Within DFT-LDA, rock-salt MgS (Fm-3m) (-1% biaxial strain in the (001) plane) (remark: without LO-TO splitting) is found to have a highest Γ-point phonon frequency of 277 cm-1. In the lab, unstrained MgS (Fm-3m) shows a highest zone-centre phonon of 240 cm⁻¹ (infrared spectroscopy).
Al₂NbTi (Fm3̄m) was studied in MACE-MPA-0 (machine-learned potential) (remark: without LO-TO splitting), where its highest Γ-point phonon frequency equals 264 cm-1.
Within DFT-LDA, hafnium germanate (HfGeO₄) (Cmmm) (+1.5% biaxial strain in the (001) plane) (remark: without LO-TO splitting) is found to have a highest Γ-point phonon frequency of 792 cm-1.
Ti₂CaSrO₆ (I4̄2m) (+1.5% shear strain between [100] and [001]) was studied in MACE-MPA-0 (machine-learned potential) (remark: without LO-TO splitting), where its highest Γ-point phonon frequency equals 808 cm-1.
Within rigid-ion Morse (force field), Zn₂Mg₃O₅ (R3̄m) (remark: without LO-TO splitting) is found to have a highest Γ-point phonon frequency of 722 cm-1.
copper aluminum ditelluride (CuAlTe₂) (P3m1) was studied in DFT-LDA (remark: without LO-TO splitting), where its highest Γ-point phonon frequency equals 371 cm-1.
Within MACE-MPA-0 (machine-learned potential), Nb₅Ta₃N₈ (P3m1) (remark: without LO-TO splitting) is found to have a highest Γ-point phonon frequency of 562 cm-1.
SnMoS2Se2 (P-6m2) (+2% biaxial strain in the (0001) plane) was studied in rev-vdW-DF2 (remark: without LO-TO splitting), where its highest Γ-point phonon frequency equals 342 cm-1.
NiPt₃Zr₄Ge₄ (R3m) was studied in MACE-MPA-0 (machine-learned potential) (remark: without LO-TO splitting), where its highest Γ-point phonon frequency equals 240 cm-1.
SnGeSTe (R3m) was studied in DFT (PBEsol) (remark: without LO-TO splitting), where its highest Γ-point phonon frequency equals 194 cm-1.
WNbO4 (Cmmm) was studied in DFT (PBEsol) (remark: without LO-TO splitting), where its highest Γ-point phonon frequency equals 696 cm-1.
Co₂CdSiO₆ (P3̄m1) was studied in MACE-MPA-0 (machine-learned potential) (remark: doubtful: it relaxed to a cell whose proportions differ from the given one's by over 8%; without LO-TO splitting), where its highest Γ-point phonon frequency equals 617 cm-1.
Within PET-MAD-S 1.6+D3(BJ) (machine-learned potential), PtHfS₄ (P2/m) (remark: without LO-TO splitting) is found to have a highest Γ-point phonon frequency of 339 cm-1.
Au₂LiCsCl₆ (I4̄m2) was studied in SevenNet-0 (machine-learned potential) (remark: without LO-TO splitting), where its highest Γ-point phonon frequency equals 332 cm-1.
selenium (Se) (P3₁21) (-1.5% biaxial strain in the (0001) plane) was studied in PBE+D3(BJ) (remark: without LO-TO splitting), where its highest Γ-point phonon frequency equals 200 cm-1. When unstrained Se (trigonal, P3121) is measured, the highest zone-centre phonon is 233 cm⁻¹ (vibrational spectroscopy).
Within MACE-MPA-0+D3(BJ) (machine-learned potential), Ag₂La₂Ge₃O₁₀ (I4/mmm) (remark: without LO-TO splitting) is found to have a highest Γ-point phonon frequency of 780 cm-1.